DFT results

Measurements on unstrained SrS (rock salt, Fm-3m) find a band gap of 4.3 eV (indirect). With PW91, we obtain for rock-salt SrS (+1% uniaxial strain along [001]) a calculated bandgap of 2.43 eV.

In experiments on CaMoO4 (I41/a), the band gap is 3.79 eV (tetragonal scheelite, powder, UV-vis diffuse reflectance). With B3LYP, we obtain for scheelite-type CaMoO4 a calculated bandgap of 5.12 eV.

In experiments on ZnS (F-43m), the band gap is 3.6 eV (sphalerite). Calculations on zinc-blende ZnS with HSE06@PBE yield a calculated bandgap of 3.39 eV.

With PBE0@PBE, we obtain for CdMg2S3 in I-4m2 a calculated bandgap of 4.19 eV.

Experiment gives OsP2 (Pnnm) an optical gap of 1.2 eV (ceramic, 298 K, diffuse reflectance). With GW (G0W0 from LDA), we obtain for marcasite-type OsP2 in Pnnm (remark: doubtful: the step to a band edge, which was taken from another method's bands, may not hold here) a calculated bandgap of 0.63 eV.

Experimentally, CdTe (F-43m) at ambient pressure has a band gap of 1.45 eV (bulk). With r²SCAN+D4, we obtain for zinc-blende CdTe (at 8 GPa) a calculated bandgap of 1.66 eV.

Calculations on CdCN2 in R-3m with BLYP yield a calculated bandgap of 2.13 eV.

Experiment gives unstrained CuGaSe2 (chalcopyrite, I-42d) a band gap of 1.7 eV. Calculations on CuGaSe2 in I-42d (on the lattice of CuGaS2) with DFT (PBEsol) yield a calculated bandgap of 0.91 eV.